HfSeTaTe3 (space group #6)
functional: EV93
electronic density of states near the Fermi level (within about 0.2 eV): 0.457 states/eV per atom

AlFe (space group #221), -1% uniaxial strain along [110]
functional: HISS
remark: doubtful: the cells may be in different spin or electronic states, so their differences needn't come from the stated change
electronic density of states near the Fermi level (within about 0.2 eV): 0.120 states/eV per atom
near-EF spin polarization: -7.26 %
largest local spin magnetic moment μ_spin: 0.940 μB
experiment: unstrained AlFe (Pm-3m): ordered moment = 0 μB (for Fe)

CoInMn2 (space group #216), +3.6% biaxial strain in the (001) plane
functional: WC
remark: doubtful
electronic density of states near the Fermi level (within about 0.2 eV): 0.711 states/eV per atom
mean magnitude of the group velocity on the Fermi surface: 2.019 10⁵ m/s
near-EF spin polarization: -7.26 %
largest local spin magnetic moment μ_spin: 3.084 μB
MAE per atom (> 0 for easy axis): -0.058 meV/atom
magnetocrystalline anisotropy energy density (positive for an easy axis): -0.676 MJ/m³

CrRuGa (space group P3m1)
functional: r2SCAN+SOC
electronic density of states near the Fermi level (within about 0.2 eV): 0.545 states/eV per atom
largest local spin magnetic moment μ_spin: 3.242 μB
highest atom-resolved orbital moment mL in absolute value: 0.019 μB

La3Cd4 (space group Immm), on the lattice of La3Ga4
functional: GGA-PBEsol
electronic density of states near the Fermi level (within about 0.2 eV): 1.374 states/eV per atom

Fe3GaCd2 (space group P4/mmm)
functional: TASK
electronic density of states near the Fermi level (within about 0.2 eV): 0.419 states/eV per atom
near-EF spin polarization: -45.86 %
largest local spin magnetic moment μ_spin: 3.062 μB

Ag4Al3La (space group #166)
functional: SCAN
electronic density of states near the Fermi level (within about 0.2 eV): 0.370 states/eV per atom

Pd6NiBi (space group P4/mmm), +2% uniaxial strain along [001], other dimensions held
functional: HSE06 hybrid DFT
electronic density of states near the Fermi level (within about 0.2 eV): 0.418 states/eV per atom
near-EF spin polarization: -33.96 %
largest local spin magnetic moment μ_spin: 1.554 μB

CuO3Si (space group #148)
functional: MS1
electronic density of states near the Fermi level (within about 0.2 eV): 0.554 states/eV per atom
near-EF spin polarization: -100 %
largest local spin magnetic moment μ_spin: 0.693 μB

Cu3Bi (space group Pmmn), on the lattice of Cu3Sn
functional: GGA-PBEsol
electronic density of states near the Fermi level (within about 0.2 eV): 0.291 states/eV per atom

Cu7Zn (space group #225)
functional: HSE06 hybrid DFT
electronic density of states near the Fermi level (within about 0.2 eV): 0.226 states/eV per atom

CCr (space group #63), on the lattice of CrB
functional: r2SCAN meta-GGA
electronic density of states near the Fermi level (within about 0.2 eV): 0.711 states/eV per atom
mean magnitude of the group velocity on the Fermi surface: 3.314 10⁵ m/s

Pt3SSe3Te2 (space group #8), +2% biaxial strain in the (001) plane
functional: HISS
electronic density of states near the Fermi level (within about 0.2 eV): 0.184 states/eV per atom

Rh4NiCu (space group P3m1), -2.4% uniaxial strain along [0001]
functional: vdW-DF-cx
electronic density of states near the Fermi level (within about 0.2 eV): 1.516 states/eV per atom
near-EF spin polarization: -2.37 %
largest local spin magnetic moment μ_spin: 0.677 μB

CoTa7 (space group #200)
functional: GGA-PBEsol
electronic density of states near the Fermi level (within about 0.2 eV): 1.003 states/eV per atom
Hill-averaged shear modulus GH: 78.54 GPa
modulus of elasticity (Hill average): 210.0 GPa
second-order elastic constant C11: 349.9 GPa
second-order elastic constant C12: 147.0 GPa
second-order elastic constant C44: 66.12 GPa

CdIrRh6 (space group #123), on the lattice of IrRh6Zn
functional: r2SCAN+SOC
remark: doubtful: the average over energy may be far from the value at the Fermi level itself, and can even change the other way
electronic density of states near the Fermi level (within about 0.2 eV): 0.953 states/eV per atom

As2Lu6Mn (space group #189), on the lattice of Sc6MnAs2
functional: GGA-PBEsol
electronic density of states near the Fermi level (within about 0.2 eV): 0.762 states/eV per atom

AgCu7In (space group #44)
functional: TM
electronic density of states near the Fermi level (within about 0.2 eV): 0.306 states/eV per atom

rock-salt ZrN (space group Fm-3m)
functional: vdW-DF
electronic density of states near the Fermi level (within about 0.2 eV): 0.352 states/eV per atom
mean magnitude of the group velocity on the Fermi surface: 9.786 10⁵ m/s

L12-ordered Fe3Pt
functional: GGA-PBEsol
remark: doubtful: the cells may differ in a second way, such as a distortion that only some of them made, so their differences needn't come from the stated change
electronic density of states near the Fermi level (within about 0.2 eV): 1.116 states/eV per atom

Ga5Ni2RhRu2 (space group #166), -1% uniaxial strain along [0001]
functional: DFT-LDA
electronic density of states near the Fermi level (within about 0.2 eV): 0.407 states/eV per atom
strain energy Es: 1.005 meV/atom
σ_uniaxial (tensile > 0): -2.519 GPa

NiSe2 (space group #166)
functional: DFT-LDA
electronic density of states near the Fermi level (within about 0.2 eV): 0.575 states/eV per atom
mean magnitude of the group velocity on the Fermi surface: 4.045 10⁵ m/s

RhV7 (space group #139), -3% biaxial strain in the (001) plane, other dimensions held
functional: GGA-PBEsol
remark: doubtful: the average over energy may be far from the value at the Fermi level itself, and can even change the other way
electronic density of states near the Fermi level (within about 0.2 eV): 0.775 states/eV per atom

CoIrZn2 (space group #123)
functional: r2SCAN meta-GGA
electronic density of states near the Fermi level (within about 0.2 eV): 0.496 states/eV per atom
mean magnitude of the group velocity on the Fermi surface: 4.971 10⁵ m/s
near-EF spin polarization: -19.37 %
largest local spin magnetic moment μ_spin: 1.606 μB

Ta5Mn4Ni (space group P4/mmm)
functional: r2SCAN meta-GGA
electronic density of states near the Fermi level (within about 0.2 eV): 0.594 states/eV per atom

As4BiLa5 (space group #139), -1% uniaxial strain along [110]
functional: GGA-PBEsol
electronic density of states near the Fermi level (within about 0.2 eV): 0.108 states/eV per atom
strain energy Es: 1.560 meV/atom
σ_uniaxial (tensile > 0): -1.657 GPa

CHf2S MAX phase, -3% biaxial strain in the (0001) plane
functional: BEEF-vdW
electronic density of states near the Fermi level (within about 0.2 eV): 0.168 states/eV per atom
strain energy Es: 29.81 meV/atom
average in-plane normal stress (+ tensile, − compressive): -11.06 GPa

HfNiSi4Zr2 (space group #6), -2.25% biaxial strain in the (010) plane
functional: GGA-PBEsol
electronic density of states near the Fermi level (within about 0.2 eV): 0.490 states/eV per atom
strain energy Es: 10.53 meV/atom
average in-plane normal stress (+ tensile, − compressive): -4.745 GPa

MnPd2Sn (space group #225)
functional: DFT-LDA
electronic density of states near the Fermi level (within about 0.2 eV): 0.511 states/eV per atom
mean magnitude of the group velocity on the Fermi surface: 5.702 10⁵ m/s
near-EF spin polarization: -25.84 %
largest local spin magnetic moment μ_spin: 3.569 μB
experiment: ordered moment = 4.23 μB (for Mn, magnetic and neutron diffraction study)

AsPdRh (space group #189), +1% uniaxial strain along [0001]
functional: r2SCAN-L
electronic density of states near the Fermi level (within about 0.2 eV): 0.286 states/eV per atom

MnFe2Ga (space group P4/mmm)
functional: DFT-LDA
electronic density of states near the Fermi level (within about 0.2 eV): 0.880 states/eV per atom
mean magnitude of the group velocity on the Fermi surface: 2.854 10⁵ m/s
near-EF spin polarization: 8.83 %
largest local spin magnetic moment μ_spin: 1.944 μB
MAE per atom (> 0 for easy axis): 0.008 meV/atom
magnetocrystalline anisotropy energy density (positive for an easy axis): 0.113 MJ/m³

Ag7Cu (space group #12)
functional: r2SCAN meta-GGA
electronic density of states near the Fermi level (within about 0.2 eV): 0.244 states/eV per atom